First-principles data

When RbBiGeS4 (P21/c) is calculated with HSEsol, the a is 6.569 Å, the lattice constant b is 6.791 Å, the lattice parameter c is 17.862 Å and the β angle is 107.82 deg.
When monoclinic Li$_{2}$ZnSnSe$_{4}$ (Pc) (single point on the r2SCAN geometry) is calculated with LC-ωPBE, the computed energy band gap is 7.2 eV. Experimentally, it has a band gap of 2.0 eV (monoclinic).
We ran DFT (r2SCAN) on orthorhombic Cs$_{2}$CdGe$_{3}$S$_{8}$ (P2$_{1}$2$_{1}$2$_{1}$) and found that its a is 7.492 Å, its lattice constant b is 13.005 Å and its lattice parameter c is 17.212 Å. In the lab, it shows a = 7.419, b = 12.51, c = 17.084 Å (293 K, diffraction, on the paper's own axes).
We ran DFT (PBEsol) on orthorhombic Re$_{2}$O$_{7}$ (P2$_{1}$2$_{1}$2$_{1}$) and found that its formation energy per atom is -1.6 eV atom⁻¹. As measured, Re2O7 (P212121) has a formation enthalpy of -1240 kJ/mol.